Within PBE+D3(BJ), a Si_Ga center in In2GaAlN4 in Cm (16.7% Si) is found to have a computed largest spacing between adjacent energy levels near the Fermi level of 0.748 eV and a computed energy separation between the highest filled and lowest empty states of 0.000 eV.
A Cu_Ni center in MnNiF4 in Cmmm (1 in 4) was studied in DFT (LDA), where its computed largest spacing between adjacent energy levels near the Fermi level equals 0.465 eV and its computed energy separation between the highest filled and lowest empty states equals 0.000 eV.
Within DFT (r2SCAN), zinc blende GaSb in F-43m (remark: doubtful) is found to have a computed largest spacing between adjacent energy levels near the Fermi level of 0.392 eV and a computed energy separation between the highest filled and lowest empty states of 0.392 eV. In the lab, it shows a band gap of 0.7 eV (zincblende, 300 K).
Within DFT-PBE, Ruddlesden–Popper Ba3Zr2O7 is found to have a computed largest spacing between adjacent energy levels near the Fermi level of 3.144 eV and a computed energy separation between the highest filled and lowest empty states of 3.144 eV.
Within DFT (LDA), a neutral O interstitial in KNa4Cl5 in C2/m (30-atom cell) is found to have a computed largest spacing between adjacent energy levels near the Fermi level of 3.217 eV and a computed energy separation between the highest filled and lowest empty states of 3.217 eV.
ScInN2 in P4/mmm was studied in PBE0, where its computed largest spacing between adjacent energy levels near the Fermi level equals 2.073 eV and its computed energy separation between the highest filled and lowest empty states equals 2.073 eV.
CaSO4 in F-43m was studied in hybrid DFT (HSE06), where its computed largest spacing between adjacent energy levels near the Fermi level equals 6.581 eV and its computed energy separation between the highest filled and lowest empty states equals 6.581 eV.
Within PBE+D3(BJ), an As_Se center (site 1 of 4) in a sheet of Sn2GeS2Se4 (25% As) (remark: doubtful) is found to have a computed largest spacing between adjacent energy levels near the Fermi level of 0.311 eV.
Within DFT (r2SCAN), a neutral Te vacancy (site 4 of 4) in CdZnTe2 in P1 (32-atom cell) is found to have a computed largest spacing between adjacent energy levels near the Fermi level of 1.722 eV and a computed energy separation between the highest filled and lowest empty states of 1.722 eV.
Within r2SCANh, an Ag_Hf center in TiHfO4 in F-43m (1 in 4) is found to have a computed largest spacing between adjacent energy levels near the Fermi level of 4.121 eV, a computed energy separation between the highest filled and lowest empty states of 1.125 eV, a total magnetic moment per cell of 3 μB and a maximum spin magnetic moment on a single atom of 0.906 μB. Experiment gives TiHfO4 (orthorhombic, Pbcn) an optical gap of 3.42 eV (film, as deposited, indirect allowed transition, XPS Hf:Ti 0.48:0.52, optical absorption).
A neutral H interstitial in wurtzite AlP in P63mc (36-atom cell) was studied in DFT (r2SCAN), where its computed largest spacing between adjacent energy levels near the Fermi level equals 1.775 eV and its computed energy separation between the highest filled and lowest empty states equals 0.000 eV. Experimentally, undoped AlP (F-43m) has a band gap of 2.45 eV (300 K).
YLuTa2O8 in C2 was studied in DFT-PBEsol, where its computed largest spacing between adjacent energy levels near the Fermi level equals 3.924 eV and its computed energy separation between the highest filled and lowest empty states equals 3.924 eV.
Within revTPSS, Se8Cl in C2 (far pair) is found to have a computed largest spacing between adjacent energy levels near the Fermi level of 1.079 eV and a computed energy separation between the highest filled and lowest empty states of 1.079 eV.
A sheet of GaSe was studied in DFT (LDA), where its computed largest spacing between adjacent energy levels near the Fermi level equals 1.798 eV and its computed energy separation between the highest filled and lowest empty states equals 1.798 eV.
A neutral Se interstitial in Hf3S5Se in P3m1 (36-atom cell) was studied in DFT (LDA) (remark: doubtful: the cell, or its vacuum, may be too small for this result), where its computed largest spacing between adjacent energy levels near the Fermi level equals 0.512 eV and its computed energy separation between the highest filled and lowest empty states equals 0.512 eV. As measured, undoped Hf3S5Se (alloy, P-3m1) has a band gap of 1.73 eV (300 K, optical absorption edge).
Within HSE03, a C_N center (site 6 of 6) in Al5GaN6 in P3m1 (1 in 24) is found to have a computed largest spacing between adjacent energy levels near the Fermi level of 3.581 eV, a computed energy separation between the highest filled and lowest empty states of 0.000 eV and a maximum spin magnetic moment on a single atom of 0.349 μB.
A neutral P-on-As antisite (site 2 of 2) in Al4PAs3 in Amm2 (64-atom cell) was studied in hybrid DFT (HSE06), where its computed largest spacing between adjacent energy levels near the Fermi level equals 1.989 eV and its computed energy separation between the highest filled and lowest empty states equals 1.989 eV.
A neutral V_O center (site 2 of 8) in Si3GeO8 in P1 (24-atom cell) was studied in HSE06@PBE, where its computed largest spacing between adjacent energy levels near the Fermi level equals 5.897 eV and its computed energy separation between the highest filled and lowest empty states equals 5.897 eV.
Within PBE0@PBE, KTaO3 in P4/mmm (under -1% of biaxial strain in the (001) plane) is found to have a computed largest spacing between adjacent energy levels near the Fermi level of 4.571 eV and a computed energy separation between the highest filled and lowest empty states of 4.571 eV. In the lab, unstrained KTaO3 (Pm-3m) shows a band gap of 3.5 eV (powder, diffuse reflectance).
An Al_Sn center in SnSi3 in R3m (1 in 7) was studied in mBJ, where its computed largest spacing between adjacent energy levels near the Fermi level equals 0.559 eV and its computed energy separation between the highest filled and lowest empty states equals 0.000 eV.
Ga4PAs3 in I-42m was studied in DFT (r2SCAN), where its computed largest spacing between adjacent energy levels near the Fermi level equals 0.955 eV and its computed energy separation between the highest filled and lowest empty states equals 0.955 eV. In experiments on Ga4PAs3 (alloy, F-43m), the band gap is 1.72 eV (film, photoluminescence).
Within DFT (r2SCAN), rhombohedral perovskite KNbO3 is found to have a computed largest spacing between adjacent energy levels near the Fermi level of 2.549 eV and a computed energy separation between the highest filled and lowest empty states of 2.549 eV.
An As_O center (1-fold site) in CSiO4 in I41md (1 in 16) was studied in revTPSS, where its computed largest spacing between adjacent energy levels near the Fermi level equals 1.846 eV and its computed energy separation between the highest filled and lowest empty states equals 0.078 eV.
A Br_Se center in Th2N2Se in I4/mmm (1 in 5) was studied in DFT (r2SCAN) (remark: doubtful: the moment doesn't fit the electron count, so bands are partly filled on this k-mesh), where its computed largest spacing between adjacent energy levels near the Fermi level equals 2.162 eV and its computed energy separation between the highest filled and lowest empty states equals 0.000 eV.